Computed values

optB88-vdW gives TaW$_{2}$S$_{2}$Se$_{4}$ (#156) a calculated E$_{g}$ of 0.00 eV.
hybrid DFT (HSE06) gives HfNb$_{2}$WP$_{4}$ (#25) a calculated E$_{g}$ of 0.00 eV.
GW (G₀W₀@PBEsol) predicts that delta-gallium monoselenide (#186) (-1% [11-20] uniaxial strain) has a calculated E$_{g}$ of 1.85 eV. Experiment gives GaSe (P63mc) a band gap of 3.5 eV (film, 1 layer, 77 K, scanning tunnelling spectroscopy).
hybrid DFT (HSE06) predicts that Ruddlesden-Popper Ba2SnO4 (I4/mmm) (+1% uniaxial strain along [110]) has a calculated E$_{g}$ of 4.33 eV.
hybrid DFT (HSE06) predicts that TiRh$_{3}$ (#221) (+1.5% [001] uniaxial strain) has a calculated E$_{g}$ of 0.00 eV. As measured, unstrained TiRh3 (Pm-3m) has a band gap of 0 eV (a metal, no gap).
DFT (PBEsol) predicts that Rb2MgO2 (Ibam) has a calculated E$_{g}$ of 2.51 eV.
hybrid DFT (HSE06) gives ordered TiGa$_{0.2}$Al$_{0.8}$ (#123) a calculated E$_{g}$ of 0.00 eV.
hybrid DFT (HSE06) gives beta-cristobalite-type GeO2 (I-42d) (+3% biaxial strain in the (001) plane) a calculated E$_{g}$ of 5.71 eV. As measured, unstrained GeO2 (rutile, P42/mnm) has a band gap of 4.68 eV.
SCAN0 predicts that ordered Ga$_{0.75}$Al$_{0.25}$P (#25) (in the unit cell of Ga$_{3}$AlAs$_{4}$) has a calculated E$_{g}$ of 2.85 eV.
PBE0 predicts that chalcopyrite copper indium selenide (#122) has a calculated E$_{g}$ of 1.47 eV. In the lab, it shows a band gap of 1.02 eV (chalcopyrite).
HISS+SOC predicts that ZnSiPSb (Cc) (-1.5% biaxial strain in the (001) plane) has a calculated E$_{g}$ of 1.67 eV.
hybrid DFT (HSE06) gives stannite copper cadmium germanium selenide (#121) a calculated E$_{g}$ of 0.87 eV. Experimentally, it has a band gap of 1.29 eV (300 K).
HSE12s predicts that Cs$_{2}$IrClBr$_{5}$ (#107) (remark: doubtful) has a calculated E$_{g}$ of 1.22 eV.
DFT (LDA) predicts that RuPb2 (I4/mcm) (on the lattice of RuSn2) has a calculated E$_{g}$ of 0.00 eV.
hybrid DFT (HSE06) predicts that HfV$_{4}$ (#12) (in the unit cell of HfNb$_{4}$) has a calculated E$_{g}$ of 0.00 eV.
RS-DDH gives chalcopyrite CuBS$_{2}$ a calculated E$_{g}$ of 2.70 eV. In the lab, it shows an optical gap of 3.61 eV (at an unstated temperature, by diffuse reflectance, on a powder).